Cl1 Mn1 Sb1 Se2 (C2/m) | r²SCAN+rVV10 | ρ_calc: 5.01 g/cm^3 | E_hull (compound itself excluded from the hull): 10 meV/atom | energy of cohesion: 3.42 eV/atom
NiAs2O6 (P-31m) | PET-OMat, Reuss's bound at 300 K (on a structure that the potential relaxed and DFT didn't) | MLFF Reuss bound on the bulk modulus at T = 300 K: 127 GPa
Bi1 Lu1 Se1 (P4/nmm) | r²SCAN+rVV10 | average volume per atom: 25.7 Å3/atom
MgCo4Ge3 (R3) | DFT-r2SCAN | E_f: -0.04 eV/atom
Ca1 Pd2 Y1 (Fm3̄m) | r²SCAN, for the best-conducting or the mean polarisation | lowest plasmon energy ħω_p (highest-conductivity or averaged polarization): 10.19 eV
InSe (indium monoselenide) (C2/m) | r²SCAN+rVV10 | effective mass of electrons: 0.19 m₀ [experimental value: InSe (phase not stated): electron mass 0.143 m_e]
Ag1 Fe1 Se2 (P4̄m2) | r²SCAN, averaged at 300 K | average hole effective mass: 1.03 m₀
RbZn(CO3)F (P-6) | DFT-r2SCAN | net magnetic moment μ: 0.00 μB/atom
CsCl-type YTl (Pm3̄m) | DFT-PBEsol | full-QHA αV/3 at 300 K (PBEsol): 17.7 ×10⁻⁶ K⁻¹ | PBEsol percentage of the other modes' thermal expansion cancelled at 300 K by phonons that stiffen on expansion: 0.0 % | mismatch in average coefficient of linear thermal expansion (CLTE) at 300 K against a reference of 21 × 10⁻⁶/K (PBEsol): 4.9 ×10⁻⁶ K⁻¹
CsOH (cesium hydroxide) (Cmc2₁) | DFT-r2SCAN | calculated band gap: 4.53 eV
PdAsSe (P213) | r²SCAN+rVV10 | fraction of incident solar radiation absorbed by a flat surface: 48 % | plasmonic figure of merit −ε′/ε″ at 633 nm: 0.00 | reflectance (633 nm): 47 % | visible light transmittance of a film 10 nm thick: 30 % | polarization-dependent reflectance difference (633 nm): 0 points | mean interband contribution to Im ε between 800 and 2500 nm: 28.0
Ag1 Cd1 Y1 (P6̄2m) | DFT-PBEsol | rigidity modulus: 22 GPa | E-modulus: 62 GPa
LaTe₃ (lanthanum tritelluride) (Cmcm) | r²SCAN+rVV10 | ρ_calc: 6.70 g/cm^3 | E_hull (compound itself excluded from the hull): -12 meV/atom | energy of cohesion: 4.19 eV/atom | Fermi-level density of states: 0.20 per eV per atom [experimental value: density 6.88 g/cm³ (orthorhombic (pseudotetragonal))]
ZnSb₂O₄ (zinc antimonite) (I222) | r²SCAN+rVV10 | E_f: -1.47 eV/atom
CaAl2Si2O8 (P21) | DFT-r2SCAN | net magnetic moment μ: 0.00 μB/atom
NdTaO4 (P21/c) | DFT-PBEsol | electronic contribution to the dielectric constant: 5.13 | frequency of the lowest-lying optic mode at the zone centre: 48 1/cm | frequency of the highest optical mode at the Γ point (LO–TO splitting included): 847 1/cm | mean infrared-active phonon frequency: 131 1/cm [experimental value: NdTaO4 (M-type fergusonite, I2/a, C2/c): electronic permittivity 4.57 (ceramic, 300 K, infrared reflectivity fit)]
LiHgSI (Pna21) | DFT-HSE06 | calculated minimum vertical gap between the valence and conduction bands: 3.49 eV | calculated electronic band gap Eg with SOC included: 3.29 eV
ScZr (Pm-3m) | DFT-r2SCAN | ρ_calc: 4.78 g/cm^3 | energy of cohesion: 4.67 eV/atom | Fermi-level density of states: 2.242 per eV per atom
Al3 La1 Pd2 (P6/mmm) | phonons alone in PBEsol, at 300 K | electron mean free path at 300 K: 8.5 nm
Zn8BN (P3m1), wavelength: 532, thickness: 10 | DFT-PBEsol | polarization-dependent reflectance difference (532 nm): 5 points
TiO(SO₄) (titanyl sulfate) (P2₁2₁2₁) | r²SCAN+rVV10 | E_f: -2.26 eV/atom [experimental value: TiO(SO4) (phase not stated): formation enthalpy -1637 kJ/mol (298 K)]
LaIr2GeSi (I4mm) | DFT-r2SCAN | E_f: -0.99 eV/atom
Ba2 I1 Pt2 (P6₃/mmc) | r²SCAN+rVV10 | ρ_calc: 7.95 g/cm^3 | E_hull (compound itself excluded from the hull): -10 meV/atom | energy of cohesion: 4.88 eV/atom | Fermi-level density of states: 0.65 per eV per atom
Rh1 Ti1 (Pnma) | DFT-r2SCAN | average volume per atom: 15.2 Å3/atom [experimental value: Rh1 Ti1 (P4/mmm): volume 14.95 Å³/atom (diffraction)]
sulvanite-type copper vanadium telluride | DFT-r2SCAN | ρ_calc: 6.06 g/cm^3 | E_hull (compound itself excluded from the hull): -51 meV/atom | energy of cohesion: 3.48 eV/atom
Cd1 Ge1 O5 Ti1 (Cc) | DFT-r2SCAN | E_f: -2.26 eV/atom
Ag3 Rb1 S2 (P3̄m1) | DFT-r2SCAN | electronic contribution to the dielectric constant from r2SCAN: 4.97
Br3 H2 K1 (C2/c) | r²SCAN+rVV10 | calculated minimum vertical gap between the valence and conduction bands: 5.04 eV
fluorite-type AuGa₂ | r²SCAN, from the optical spectrum | Drude plasma frequency: 7.73 eV
Bi1 Ir1 Te1 (Pca2₁) | rev-vdW-DF2 | ρ_calc: 12.32 g/cm^3 | E_hull (compound itself excluded from the hull): -64 meV/atom [experimental value: Bi1 Ir1 Te1 (pyrite type, Pa-3): density 12.79 g/cm³ (298 K, X-ray density)]
Co2 Fe3 Th1 (P6/mmm) | r²SCAN, from the Fermi surface | average plasma frequency ωp: 3.77 eV
K1 Se1 Tl1 (P6̄2m) | a learned potential, on a structure that the potential relaxed and DFT didn't | equilibrium volume V0 from ML force field relaxation only (no DFT relaxation): 31.29 Å3/atom | MLIP formation energy (MLIP-relaxed structure, no DFT relaxation): -0.777 eV/atom | MLIP energy above competing phases (MLIP-relaxed structure, no DFT relaxation): 45 meV/atom